r²SCAN predicts that AlB2-type ZrB2 (P6/mmm) has a volume of 10.3 Å³ per atom. Experimentally, it has a volume of 10.18 Å³/atom (diffraction).
PBEsol predicts that Ti4ZnRh (P4/mmm, no. 123) (1 + 1 superlattice) has a volume of 15.2 Å³ per atom.
PET-MAD-S 1.6 (machine-learned potential) gives Ta2Si (I4/mcm, no. 140) a volume of 16.0 Å³ per atom.
PET-MAD-S 1.6 (machine-learned potential) predicts that Y2SeSF2 (P2/c, no. 13) (2 + 2 superlattice) has a volume of 20.3 Å³ per atom.